First-principles data

formula, space group, system, theory, calculated smallest valence-to-conduction band gap at the same k-point [eV], lab value
B3AlSb4, Pm, -, HISS, 0.838, -
monoclinic AsSi, C2/m, -, rVV10, 0.840, "band gap 1.45 eV (powder, diffuse reflectance)"
MgSeTe4Zn4, Imm2, uniaxial [001] strain of +2.4%, DFT (PBEsol), 1.163, -
Cd2HgO3, R-3m, -, hybrid DFT (HSE06), 1.541, -